First-principles data

olivine LiCoPO4; hybrid DFT (HSE06); calculated band gap 4.57 eV; vs experiment: optical gap 4.6 eV (powder, main absorption edge in diffuse reflectance)
Ca5Zr3Ge7TeO28 in P2/m; DD-r2SCANH with spin-orbit coupling; calculated band gap 5.67 eV
CaMg15Si8 in Pm; DFT (r2SCAN); calculated band gap 0.00 eV
MnVI4 in Fdd2; r2SCAN+U+rVV10; calculated band gap 2.39 eV